Calculated properties

When LuAlHfO5 (space group Amm2) is calculated with MACE-MPA-0 (machine-learned potential), the V/N is 13.2 A^3/atom. When LiBiSeTe (space group Pmn2_1) (under uniaxial strain of +2% in the [001] direction) is calculated with DFT-PBEsol, the orientationally averaged effective hole mass (harmonic average) is 0.664 mₑ, the strain energy is 1.100 meV per atom and the uniaxial stress (tension positive) is 0.704 GPa. We ran DFT-PBE on TiCr2Sn6 (space group C222) (remark: doubtful) and found that its mass density is 7.529 g/cm³, its ⟨dNN⟩ is 2.951 angstrom, its a is 5.426 angstrom, its lattice parameter b is 9.265 angstrom, its c lattice constant is 7.582 angstrom and its first-shell ⟨d⟩ at the Sn site is 3.190 angstrom. When BaAgAs (space group P6_3/mmc) is calculated with PBE+D3(BJ), the V/N is 27.2 A^3/atom. In the lab, it shows a volume of 27.32 Å³/atom (diffraction). We ran PET-OMAD-S (machine-learned potential) on HfWO5 (space group Pm) (under uniaxial strain of +0.75% in the [100] direction) and found that its strain energy is 0.414 meV per atom and its uniaxial stress (tension positive) is 1.278 GPa. We ran PBE+D3(BJ) on CdHgPCl (space group Pmm2) (biaxially strained by +2.4% in the (010) plane) and found that its frequency of the lowest Γ-point optical mode (negative values denote imaginary frequencies) is 52.09 cm^-1. We ran CHGNet 0.3.0+D3(BJ) (machine-learned potential) on HfS3 (hafnium trisulphide) (space group P2_1/m) (under uniaxial strain of -1% in the [001] direction) and found that its strain energy is 0.293 meV per atom and its uniaxial stress (tension positive) is -0.245 GPa. We ran revPBE+D3 on BiSbSe2Te (space group R3m) and found that its calculated min. direct gap is 0.394 eV. In the lab, BiSbSe2Te (alloy, R-3m) shows a band gap of 0.26 eV (5 K, onset of infrared transmittance). When Cd3MgZn2O6 (space group P31m) is calculated with DFT-PBEsol, the V/N is 13.8 A^3/atom. When LiNiO2 (space group C2/m) is calculated with DFT-PBE, the Fermi velocity averaged over the Fermi surface is 1.396 10⁵ m/s, the maximum local spin moment is 0.721 μ_B and the energy difference ΔE with respect to the R-3m phase is -5.74 meV per atom. When RbTlNiO2 (space group Cccm) is calculated with PBE+U, the total magnetic moment per atom is 0.40 μ_B/atom. We ran DFT-PBEsol on Co3Pt2Cu3 (space group P-4m2) (ε = +2.25% along [001], all other strain components zero) and found that its total magnetic moment per atom is 0.76 μ_B/atom. When Li3SbO4 (space group I4/mmm) (+2.4% biaxial strain in the (001) plane, other dimensions held) is calculated with vdW-DF-cx, the strain energy is 9.950 meV per atom and the average in-plane stress (σxx + σyy)/2 (tensile > 0) is 6.522 GPa. When KSrHfBiO6 (space group F-43m) (+2.25% biaxial strain in the (001) plane, other dimensions held) is calculated with vdW-DF-cx, the strain energy is 15.32 meV per atom and the average in-plane stress (σxx + σyy)/2 (tensile > 0) is 7.109 GPa. We ran HSE06@PBE on SnSiO4 (space group P2) and found that its calculated VBM–CBM gap is 4.53 eV. When TiMoN (space group I4_1md) (biaxially strained by +1.6% in the (001) plane) is calculated with DFT-PBE, the mean density of states in a window of roughly ±0.2 eV centred on EF is 0.832 states/eV per atom, the strain energy is 7.744 meV per atom and the average in-plane stress (σxx + σyy)/2 (tensile > 0) is 6.387 GPa. When Na2MgC2O6 (space group R-3) (at 5 GPa) is calculated with DFT-r2SCAN, the frequency of the lowest Γ-point optical mode (negative values denote imaginary frequencies) is 129.9 cm^-1, the average electronic part of the relative permittivity is 2.450, the long-wavelength refractive index n∞ averaged over polarisation directions is 1.565 and the birefringence Δn (ne − no) is -0.149. When Na2MgC2O6 (eitelite, R-3) at ambient pressure is measured, the refractive index is 1.605 (at 589 nm, in the basal plane). We ran HSE06@PBE on SiGe (space group Cm) (under uniaxial strain of +2.4% in the [010] direction) and found that its calculated min. direct gap is 1.026 eV. When CrMoB8 (space group C2/m) (biaxially strained by +3% in the (010) plane) is calculated with DFT-PBEsol, the a is 7.647 angstrom, the lattice parameter b is 2.854 angstrom, the c lattice constant is 7.622 angstrom, the mass density is 4.731 g/cm³, the ⟨dNN⟩ is 1.877 angstrom and the minimum distance from Mo to its nearest neighbors is 2.224 angstrom. We ran mBJ on BeSnO2 (space group I-42d) and found that its CBM effective mass is 0.53 mₑ. We ran DFT-PBE on Sn2Pb3Si3 (space group Pm) (-2.4% biaxial strain in the (001) plane) (remark: doubtful) and found that its strain energy is 5.712 meV per atom. We ran MACE-MPA-0 (machine-learned potential) on Hf2GeSiO8 (space group I-4) (under uniaxial strain of -1.5% in the [100] direction) and found that its V/N is 10.2 A^3/atom. When 2H-MoTe2 (space group P63/mmc) (+1% uniaxial strain along [11-20]) is calculated with r2SCAN+rVV10, the frequency of the lowest Γ-point optical mode (negative values denote imaginary frequencies) is 23.25 cm^-1. We ran HSE06@PBE on Ga6TeS2Se3 (space group P321) (biaxially strained by -1.2% in the (0001) plane) and found that its calculated VBM–CBM gap is 1.89 eV.